Within r2SCAN meta-GGA, BaGa2O6Zr (P4/mmm) is found to have an average electron effective mass of 0.68 m_e.

B11 AgZr was studied in r2SCAN meta-GGA, where its atomic volume equals 20.0 Å^3/atom. In the lab, it shows a volume of 19.85 Å³/atom (diffraction).

Within DFT (PBE), Al8C3Sn3 (C2/m) (under 2.5 GPa) is found to have an atomic volume of 17.4 Å^3/atom.

Within MACE-MPA-0 (machine-learned potential), HfO8Zr3 (P-42m) is found to have an atomic volume of 11.7 Å^3/atom.

Within DFT (PBE), Co3ErGa2 (P6/mmm) is found to have a ΔHf of -0.37 eV per atom.

Within DFT (PBEsol), Mn4SnN4 (P-43m) (on the lattice of Cu4SnN4) (remark: doubtful) is found to have a magnetic moment per atom of 0.81 μB/atom.

S2Se5Zn7 (R3m) was studied in Stillinger-Weber (force field), where its atomic volume equals 21.9 Å^3/atom.

GeSc2Se2Te2 (Imm2) was studied in DFT (PBEsol) (remark: doubtful: the gap is so narrow that the bands may be inverted), where its average electron effective mass equals 0.39 m_e.